With PET-MAD-S 1.6 (machine-learned potential), we obtain for InAl2N3 (Imm2) an average κL at 300 K of 79.07 W m-1 K-1 and an average κL at 300 K (isotopically pure) of 79.47 W m-1 K-1.
Calculations on Mg7CdO8 (Pmmm) with PET-MAD-S 1.6 (machine-learned potential) yield an average κL at 300 K of 11.59 W m-1 K-1 and an average κL at 300 K (isotopically pure) of 11.96 W m-1 K-1.
Calculations on Cd3Hg2STe4 (R3m) with DFT-r2SCAN (remark: doubtful) yield an average κL at 300 K of 1.092 W m-1 K-1, a κL (⊥ c, 300 K) of 1.246 W m-1 K-1, a κph ∥ c at 300 K of 0.783 W m-1 K-1 and an average κL at 300 K (isotopically pure) of 1.096 W m-1 K-1.
With PET-OMat-S (machine-learned potential), we obtain for β-cristobalite silicon(IV) oxide (I-42d) an average κL at 300 K of 11.14 W m-1 K-1, a κL (⊥ c, 300 K) of 11.48 W m-1 K-1, a κph ∥ c at 300 K of 10.46 W m-1 K-1 and an average κL at 300 K (isotopically pure) of 11.16 W m-1 K-1. As measured, SiO2 (P3221) has a thermal conductivity of 6.2 W/(m K) (in the basal plane, at room temperature, by beam-offset frequency-domain thermoreflectance, on a single crystal). As measured, SiO2 (amorphous, vitreous silica) has a thermal conductivity of 1.4 W/(m K) (298 K). As measured, SiO2 (quartz, P3121) has a thermal conductivity of 12.6 W/(m K) (single crystal, along c, 298 K).